DFT results

Within DFT-r2SCAN, Ba5SrTi4O14 (No. 38) (-0.5% [001] uniaxial strain) is found to have a volume per atom of 14.0 Å3/atom. Ir3B2 (Imma) (-1.5% uniaxial strain along [001]) was studied in DFT-r2SCAN, where its volume per atom equals 11.7 Å3/atom. Within DFT-r2SCAN, chalcopyrite MgGeP2 (at p = 4.5 GPa) is found to have a volume per atom of 20.8 Å3/atom. As measured, NbSe2 (P-6m2) has a volume of 22.24 Å³/atom (diffraction). NbSe2 (Pa-3) was studied in rVV10, where its volume per atom equals 22.6 Å3/atom. Pt2In (No. 194) was studied in DFT-HSE06, where its volume per atom equals 16.8 Å3/atom. Within DFT-r2SCAN, Sc3AlN4 (R-3m) is found to have a volume per atom of 10.7 Å3/atom. In experiments on TiC (Fm-3m) at ambient pressure, the volume is 10.13 Å³/atom (diffraction). TiC (No. 194) (at p = 8 GPa) was studied in BLYP, where its volume per atom equals 10.7 Å3/atom. Within WC, InGa6P4Sb3 (Cm) is found to have a volume per atom of 24.3 Å3/atom. In experiments on AgCd (Pm-3m), the volume is 18.46 Å³/atom (diffraction). Within WC, AgCd (Pm-3m) is found to have a volume per atom of 18.2 Å3/atom. Within DFT-r2SCAN, CaB2Se4 (Cccm) is found to have a volume per atom of 21.1 Å3/atom. Within rVV10, W2S3Se (R3m) is found to have a volume per atom of 19.2 Å3/atom. Mg2RuFeO6 (No. 146) (R3-type order, 77% pairs of dissimilar atoms) was studied in DFT-PBEsol (remark: doubtful), where its volume per atom equals 10.1 Å3/atom. SnGe4C (No. 8) (-0.5% [001] uniaxial strain) was studied in PET-OMAD-S (machine-learned potential), where its volume per atom equals 20.1 Å3/atom. Within DFT-PBEsol, Fr3KBr4 (No. 65) (-3% [010] uniaxial strain) is found to have a volume per atom of 44.9 Å3/atom. Measurements on unstrained Ti3NiS6 (R-3) find a volume of 16.95 Å³/atom (diffraction). Ti3NiS6 (No. 148) (+0.8% (0001) biaxial strain) was studied in AM05, where its volume per atom equals 16.4 Å3/atom. Ti2ZrC (No. 194) was studied in OFR2, where its volume per atom equals 15.4 Å3/atom. Measurements on YSb (Fm-3m) find a volume of 29.28 Å³/atom (diffraction). Within rMS-RPBEl, CsCl-type YSb (Pm-3m) is found to have a volume per atom of 27.4 Å3/atom. ScNbO4 (Cmmm) (+0.8% uniaxial strain along [100]) was studied in SevenNet-l3i5 (machine-learned potential), where its volume per atom equals 12.4 Å3/atom. CeIn2 (No. 65) was studied in DFT-HSE06, where its volume per atom equals 27.3 Å3/atom. In the lab, PdSe2 (Pbca) shows a volume of 21.20 Å³/atom (diffraction). 1T-PdSe2 (No. 164) was studied in vdW-DF2, where its volume per atom equals 23.6 Å3/atom. Measurements on unstrained Y2C (R-3m) find a volume of 22.71 Å³/atom (diffraction). Y2C electride (-0.75% (10-10) biaxial strain) was studied in SevenNet-l3i5 (machine-learned potential), where its volume per atom equals 22.9 Å3/atom. InGaSe2 (No. 156) was studied in r²SCAN+D3(BJ), where its volume per atom equals 26.9 Å3/atom. Nb3PtO8 (No. 8) was studied in DFT-r2SCAN, where its volume per atom equals 14.0 Å3/atom. Within DFT-PBEsol, RuCo3Ni (No. 160) is found to have a volume per atom of 11.1 Å3/atom. Within DFT-r2SCAN, K2Cu2TiSe4 (No. 21) is found to have a volume per atom of 24.5 Å3/atom. Within r²SCAN+D3(BJ), NbF4 (No. 139) is found to have a volume per atom of 13.1 Å3/atom. Experimentally, NiO (Fm-3m) has a volume of 9.12 Å³/atom (diffraction). NiO (No. 166) was studied in DFT-r2SCAN, where its volume per atom equals 9.0 Å3/atom. CsInCuSe2 (No. 67) was studied in MACE-MPA-0 (machine-learned potential) (remark: doubtful: it relaxed to a cell whose proportions differ from the given one's by over 8%), where its volume per atom equals 33.4 Å3/atom. Within MACE-MPA-0 (machine-learned potential), TaNb2Ni2Al7 (No. 8) (+1% (100) biaxial strain) is found to have a volume per atom of 15.3 Å3/atom. Within SevenNet-l3i5+D3(BJ) (machine-learned potential), Ga4TeSe2S (No. 156) is found to have a volume per atom of 25.4 Å3/atom. Within WC, Hg4ZnSe2Te3 (R3m) is found to have a volume per atom of 31.9 Å3/atom. Within DFT-r2SCAN, PtLi7 (No. 225) is found to have a volume per atom of 15.5 Å3/atom.